DFT results

## Cu2ZnSiSe2S2 (C2)
HSE06 results
calculated minimum vertical gap between the valence and conduction bands: 2.46 eV
calculated band gap with SOC: 2.43 eV

## Sr2O(SO4) (C2/m)
r2SCAN0 results
calculated minimum vertical gap between the valence and conduction bands: 5.70 eV
density ρ: 3.91 g cm⁻³
energy above the lowest-energy combination of other phases: 81 meV per atom

## PbY2Te4 (C2/m)
HSE06 results
calculated minimum vertical gap between the valence and conduction bands: 1.65 eV

## dmitryivanovite (CaAl2O4)
HSEsol results
calculated minimum vertical gap between the valence and conduction bands: 6.30 eV
density ρ: 3.06 g cm⁻³
energy above the lowest-energy combination of other phases: 40 meV per atom
expt.: density = 2.98 g/cm³

## Ba2SiTe4 (P21/m)
HSE06 results
calculated minimum vertical gap between the valence and conduction bands: 1.90 eV
calculated band gap with SOC: 1.67 eV

## CdGaPS (R3m)
HSE06 results
calculated minimum vertical gap between the valence and conduction bands: 2.20 eV
calculated band gap with SOC: 2.17 eV

## Tl2HfSeS2 (P2_1/m)
HSE06 results
calculated minimum vertical gap between the valence and conduction bands: 1.44 eV

## SrCeO3 (Pnma)
HSE06 results
calculated minimum vertical gap between the valence and conduction bands: 4.29 eV
density ρ: 5.81 g cm⁻³
energy above the lowest-energy combination of other phases: 15 meV per atom
expt.: density = 5.81 g/cm³ (orthorhombic perovskite, 298 K, theoretical density from lattice parameters, X-ray diffraction)

## Mg2HgZnSe4 (I-42m)
r²SCAN results
calculated minimum vertical gap between the valence and conduction bands: 1.62 eV

## Ba3InAs3 (Pnma)
HSE06 results
calculated minimum vertical gap between the valence and conduction bands: 1.05 eV

## Mg6Se5S (C2/m)
HSE06 results
calculated minimum vertical gap between the valence and conduction bands: 2.88 eV
density ρ: 3.98 g cm⁻³
energy above the lowest-energy combination of other phases: 20 meV per atom

## K4ZnF6 (R-3c)
HSE06 results
calculated minimum vertical gap between the valence and conduction bands: 7.39 eV

## cubic PbTiO3 (Pm-3m)
HSE06 results
calculated minimum vertical gap between the valence and conduction bands: 2.74 eV
calculated band gap with SOC: 2.69 eV

## Dy2TeSe2 (Immm)
HSE06 results
remark: 4f levels left out
calculated minimum vertical gap between the valence and conduction bands: 2.59 eV

## chalcopyrite AgAlTe2
B3LYP results
calculated minimum vertical gap between the valence and conduction bands: 2.21 eV
calculated band gap with SOC: 1.99 eV
density ρ: 4.99 g cm⁻³
energy above the lowest-energy combination of other phases: -58 meV per atom
expt.: band gap = 2.3 eV

## Ba2P7Cl (P2_1/m)
HSE06 results
calculated minimum vertical gap between the valence and conduction bands: 2.68 eV
density ρ: 3.38 g cm⁻³
energy above the lowest-energy combination of other phases: -2 meV per atom

## InGeSe3 (P-31m)
HSE06 results
calculated minimum vertical gap between the valence and conduction bands: 1.82 eV

## Sr2Cu2CoO2Se2 (I4/mmm)
HSE06 results
calculated minimum vertical gap between the valence and conduction bands: 2.32 eV

## Cu2HgSnSeS3 (Cm)
HSE06 results
calculated minimum vertical gap between the valence and conduction bands: 0.71 eV
calculated band gap with SOC: 0.70 eV
density ρ: 5.76 g cm⁻³
energy above the lowest-energy combination of other phases: 6 meV per atom

## BaSc2F8 (C2/m)
r²SCAN results
calculated minimum vertical gap between the valence and conduction bands: 6.20 eV

## HfS3 (P2_1/m)
HSE06 results
calculated minimum vertical gap between the valence and conduction bands: 2.03 eV
expt.: HfS3 (monoclinic ZrSe3-type, P21/m): smallest direct gap = 2.3 eV (nanostructure, UV-vis-NIR absorption)

## Ag2ZnSiTe4 (I-4)
HSE06 results
calculated minimum vertical gap between the valence and conduction bands: 1.53 eV

## Ga2GeO5 (Pnnm)
HSE06 results
calculated minimum vertical gap between the valence and conduction bands: 4.48 eV

## Zn2TeSe (P-4m2)
HSE06 results
calculated minimum vertical gap between the valence and conduction bands: 1.99 eV
expt.: ZnSe0.5Te0.5 (alloy, F-43m): band gap = 2.3 eV